r²SCAN gives rhombohedral Cu3DyS3 [R-3] a field gradient Vzz (Cu) of 1.49 ×10²¹ V/m², a field gradient's asymmetry (Cu) of 0.29, a quadrupole coupling size (Cu) of 7.92 MHz, a highest NQR line (Cu) of 4.02 MHz, a field gradient Vzz (S) of 0.86 ×10²¹ V/m² and a field gradient's asymmetry (S) of 0.41.
r2SCAN+rVV10 gives trigonal IrAsBr2 [P3m1] a field gradient Vzz (As) of 21.2 ×10²¹ V/m², a field gradient's asymmetry (As) of 0.00, a quadrupole coupling size (As) of 160 MHz and a highest NQR line (As) of 79.8 MHz.
r²SCAN predicts that monoclinic In2RhBa8 [C2/m] has a field gradient Vzz (Rh) of -7.69 ×10²¹ V/m², a field gradient's asymmetry (Rh) of 0.63, a field gradient Vzz (In) of 4.54 ×10²¹ V/m², a field gradient's asymmetry (In) of 0.78, a quadrupole coupling size (In) of 84.7 MHz and a highest NQR line (In) of 13.4 MHz.
r²SCAN predicts that orthorhombic YAsO [Imm2] has a field gradient Vzz (Y) of 4.78 ×10²¹ V/m², a field gradient's asymmetry (Y) of 0.09, a field gradient Vzz (O) of 0.62 ×10²¹ V/m², a field gradient's asymmetry (O) of 0.11, a quadrupole coupling size (O) of 0.384 MHz and a highest NQR line (O) of 0.115 MHz.
r²SCAN predicts that tetragonal ZnRhGe [I4/mmm] has a field gradient Vzz (Ge) of -5.94 ×10²¹ V/m², a field gradient's asymmetry (Ge) of 0.00, a quadrupole coupling size (Ge) of 28.1 MHz and a highest NQR line (Ge) of 4.69 MHz.
r2SCAN+rVV10 gives triclinic SnCu2BaSe3S [P1] a field gradient Vzz (Ba) of 5.39 ×10²¹ V/m², a field gradient's asymmetry (Ba) of 0.73, a quadrupole coupling size (Ba) of 30.8 MHz, a highest NQR line (Ba) of 16.7 MHz, a field gradient Vzz (Sn) of 3.31 ×10²¹ V/m² and a field gradient's asymmetry (Sn) of 0.33.
r²SCAN predicts that cubic MgS2 [Pa-3] has a field gradient Vzz (Mg) of 0.192 ×10²¹ V/m², a field gradient's asymmetry (Mg) of 0.00, a quadrupole coupling size (Mg) of 0.922 MHz, a highest NQR line (Mg) of 0.277 MHz, a field gradient Vzz (S) of 26.2 ×10²¹ V/m² and a field gradient's asymmetry (S) of 0.00.
r²SCAN gives ilmenite-type LN a field gradient Vzz (Li) of 0.051 ×10²¹ V/m², a field gradient's asymmetry (Li) of 0.00, a quadrupole coupling size (Li) of 0.050 MHz, a highest NQR line (Li) of 0.025 MHz, a field gradient Vzz (Nb) of 8.08 ×10²¹ V/m² and a field gradient's asymmetry (Nb) of 0.00. In experiments on LiNbO3 (R3c), the quadrupole coupling is 0.0552 MHz (for Li, for ⁷Li).
r2SCAN+rVV10 predicts that Rb2PbPuTe4 [P2/m] has a field gradient Vzz (Pb) of 4.01 ×10²¹ V/m² and a field gradient's asymmetry (Pb) of 0.29.
r2SCAN+rVV10 gives monoclinic C4H10ClNO3 [P21] a field gradient Vzz (N) of 2.62 ×10²¹ V/m², a field gradient's asymmetry (N) of 0.10, a quadrupole coupling size (N) of 1.29 MHz, a highest NQR line (N) of 1.00 MHz, a field gradient Vzz (Cl) of 1.12 ×10²¹ V/m² and a field gradient's asymmetry (Cl) of 0.30.
r²SCAN predicts that Mg2Au6ZnAl [P-1] has a field gradient Vzz (Mg) of -0.47 ×10²¹ V/m², a field gradient's asymmetry (Mg) of 0.82, a quadrupole coupling size (Mg) of 2.24 MHz, a highest NQR line (Mg) of 0.610 MHz, a field gradient Vzz (Zn) of -5.10 ×10²¹ V/m² and a field gradient's asymmetry (Zn) of 0.82.
r²SCAN gives tetragonal CuRuYSi2 [I-4m2] a field gradient Vzz (Y) of -1.08 ×10²¹ V/m², a field gradient's asymmetry (Y) of 0.00, a field gradient Vzz (Ru) of -5.72 ×10²¹ V/m², a field gradient's asymmetry (Ru) of 0.00, a quadrupole coupling size (Ru) of 63.6 MHz and a highest NQR line (Ru) of 19.1 MHz.
r²SCAN predicts that Pr2Pt2In [P4/mbm] has a field gradient Vzz (In) of 5.19 ×10²¹ V/m², a field gradient's asymmetry (In) of 0.00, a quadrupole coupling size (In) of 96.8 MHz and a highest NQR line (In) of 16.1 MHz.
r²SCAN gives hexagonal In3Au2IrY3 [P-62m] a field gradient Vzz (Y) of 1.57 ×10²¹ V/m², a field gradient's asymmetry (Y) of 0.97, a field gradient Vzz (In) of 1.35 ×10²¹ V/m², a field gradient's asymmetry (In) of 0.77, a quadrupole coupling size (In) of 25.3 MHz and a highest NQR line (In) of 4.00 MHz.
r2SCAN+U predicts that monoclinic Bi6VO16P2 [C2] has a field gradient Vzz (V) of -7.94 ×10²¹ V/m², a field gradient's asymmetry (V) of 0.09, a quadrupole coupling size (V) of 9.98 MHz, a highest NQR line (V) of 2.14 MHz, a field gradient Vzz (P) of -3.09 ×10²¹ V/m² and a field gradient's asymmetry (P) of 0.87.
r2SCAN+rVV10 gives trigonal ScHgTlCl6 [P-31c] a field gradient Vzz (Cl) of -7.09 ×10²¹ V/m², a field gradient's asymmetry (Cl) of 0.54, a quadrupole coupling size (Cl) of 14.0 MHz and a highest NQR line (Cl) of 7.33 MHz.
r²SCAN gives tetragonal CoMnScSi2 [I-4m2] a field gradient Vzz (Si) of -1.06 ×10²¹ V/m² and a field gradient's asymmetry (Si) of 0.24.
r²SCAN gives tetragonal AgCu3Sr2P4 [P-4m2] a field gradient Vzz (Sr) of 1.43 ×10²¹ V/m², a field gradient's asymmetry (Sr) of 0.02, a quadrupole coupling size (Sr) of 10.5 MHz, a highest NQR line (Sr) of 1.76 MHz, a field gradient Vzz (Ag) of 0.67 ×10²¹ V/m² and a field gradient's asymmetry (Ag) of 0.00.
r2SCAN+U gives NiSiF6 [R-3] a field gradient Vzz (F) of 15.0 ×10²¹ V/m² and a field gradient's asymmetry (F) of 0.21.
r2SCAN+rVV10 gives trigonal Ca2GeBr6 [P-31m] a field gradient Vzz (Ca) of 0.71 ×10²¹ V/m², a field gradient's asymmetry (Ca) of 0.00, a quadrupole coupling size (Ca) of 0.699 MHz, a highest NQR line (Ca) of 0.150 MHz, a field gradient Vzz (Ge) of 0.47 ×10²¹ V/m² and a field gradient's asymmetry (Ge) of 0.00.
r²SCAN gives tetragonal IrFe2Hf3 [P4/mmm] a field gradient Vzz (Fe) of 1.42 ×10²¹ V/m² and a field gradient's asymmetry (Fe) of 0.00.
r²SCAN gives beta-sodium lithium sulfate [P31c] a field gradient Vzz (Na) of 0.68 ×10²¹ V/m², a field gradient's asymmetry (Na) of 0.83, a quadrupole coupling size (Na) of 1.71 MHz, a highest NQR line (Na) of 0.946 MHz, a field gradient Vzz (Li) of 0.117 ×10²¹ V/m² and a field gradient's asymmetry (Li) of 0.91.
r2SCAN+U gives RbNa2NpI6 [R3] a field gradient Vzz (Rb) of 1.21 ×10²¹ V/m², a field gradient's asymmetry (Rb) of 0.00, a quadrupole coupling size (Rb) of 3.91 MHz and a highest NQR line (Rb) of 1.96 MHz.
r2SCAN+rVV10 gives monoclinic C8H12ClNO2 [Cc] a field gradient Vzz (N) of 3.09 ×10²¹ V/m², a field gradient's asymmetry (N) of 0.19, a quadrupole coupling size (N) of 1.53 MHz, a highest NQR line (N) of 1.22 MHz, a field gradient Vzz (Cl) of -3.19 ×10²¹ V/m² and a field gradient's asymmetry (Cl) of 0.54.
r²SCAN gives hexagonal Ti5Zr [P-62m] a field gradient Vzz (Zr) of 5.19 ×10²¹ V/m², a field gradient's asymmetry (Zr) of 0.00, a quadrupole coupling size (Zr) of 22.1 MHz and a highest NQR line (Zr) of 6.63 MHz.
r2SCAN+rVV10 gives monoclinic GdAt2Cl [C2/m] a field gradient Vzz (Cl) of -3.65 ×10²¹ V/m², a field gradient's asymmetry (Cl) of 0.56, a quadrupole coupling size (Cl) of 7.21 MHz and a highest NQR line (Cl) of 3.79 MHz.
r²SCAN predicts that FeCuAl2 [P4/mmm] has a field gradient Vzz (Al) of 0.30 ×10²¹ V/m², a field gradient's asymmetry (Al) of 0.00, a quadrupole coupling size (Al) of 1.06 MHz and a highest NQR line (Al) of 0.319 MHz.
r²SCAN gives monoclinic Ga5Zn2Ti5 [C2/m] a field gradient Vzz (Zn) of 3.49 ×10²¹ V/m², a field gradient's asymmetry (Zn) of 0.26, a quadrupole coupling size (Zn) of 10.3 MHz and a highest NQR line (Zn) of 3.05 MHz.
r²SCAN gives orthorhombic In10NiS10 [Pbam] a field gradient Vzz (Ni) of 1.86 ×10²¹ V/m², a field gradient's asymmetry (Ni) of 0.67, a quadrupole coupling size (Ni) of 7.27 MHz and a highest NQR line (Ni) of 3.90 MHz.
r²SCAN gives hexagonal SnZr4MgC2 [P-6m2] a field gradient Vzz (C) of 0.13 ×10²¹ V/m² and a field gradient's asymmetry (C) of 0.00.
r²SCAN predicts that SrCaCu2Si2 [P-3m1] has a field gradient Vzz (Si) of -1.00 ×10²¹ V/m² and a field gradient's asymmetry (Si) of 0.00.
r²SCAN gives YScGa4 [Immm] a field gradient Vzz (Ga) of 1.88 ×10²¹ V/m², a field gradient's asymmetry (Ga) of 0.29, a quadrupole coupling size (Ga) of 7.76 MHz and a highest NQR line (Ga) of 3.93 MHz.